As measured, HfO2 (phase not stated) has a density of 10 g/cm³. When HfO2 (#12) is calculated with r²SCAN, the mass per unit volume is 8.138 g/cm^3, the average nearest-neighbor distance ⟨d_NN⟩ is 1.984 angstrom, the a-axis length is 13.08 angstrom, the cell length b is 3.950 angstrom, the unit-cell parameter c is 6.961 angstrom and the conventional unit-cell parameter β is 107.1 deg. We ran GGA-PBEsol on ZrGeO4 (#12) and found that its Hill-averaged shear modulus G_H is 28.95 GPa, its Young's modulus (Voigt–Reuss–Hill average) is 81.30 GPa, its polycrystalline Poisson's ratio ν (Hill average) is 0.404, its isotropic aggregate V_P is 6.078 km/s and its transverse wave speed c_T in a polycrystalline solid is 2.438 km/s. We ran GGA-PBE on ZrTaF6 (#139) and found that its electronic DOS in a window of about ±0.4 eV centered on the Fermi energy is 0.753 states/eV per atom. In the lab, unstrained LaTiO3 (Pm-3m) shows a volume of 12.05 Å³/atom (diffraction). When cubic LaTiO3 (#221) (-1.2% isotropic strain within the (001) plane) is calculated with r²SCAN, the V/N is 12 Å³ per atom. When Mg2HfZrO6 (#123) is calculated with GGA-PBEsol, the ΔH_f is -2.6 eV atom⁻¹. When Fe3WSb4 (#10) is calculated with GGA-PBEsol, the electronic DOS in a window of about ±0.2 eV centered on the Fermi energy is 0.799 states/eV per atom, the spin polarization ratio near the Fermi energy is -47.92 % and the largest on-site spin moment is 1.919 μ_B. We ran GGA-PBE on Zn3S2Se (P3m1) (+1.2% biaxial strain in the (11-20) plane) and found that its electron band mass is 0.14 mₑ. We ran GGA-PBEsol on CuAlO2 (#122) (+1.6% isotropic strain within the (001) plane) (remark: doubtful) and found that its electronic DOS in a window of about ±0.2 eV centered on the Fermi energy is 0.103 states/eV per atom. When TaNbMo2O11 (R3m) is calculated with HSE, the computed direct band gap is 3.749 eV. When tetragonal BaO2 (#139) (+0.8% isotropic strain within the (100) plane) is calculated with GGA-PBEsol, the strain energy per atom is 0.650 meV per atom and the average in-plane stress (tensile positive) is 1.074 GPa. We ran GGA-PBEsol on HfAg (#129) and found that its electronic DOS in a window of about ±0.2 eV centered on the Fermi energy is 0.524 states/eV per atom and its mean Fermi velocity ⟨v_F⟩ is 4.985 10⁵ m/s. When PbAl2ZrO6 (#155) is calculated with MACE-MPA-0+D3(BJ) (machine-learned potential), the min. optical phonon freq. at Γ (imag. as negative) is -245.0 cm-1.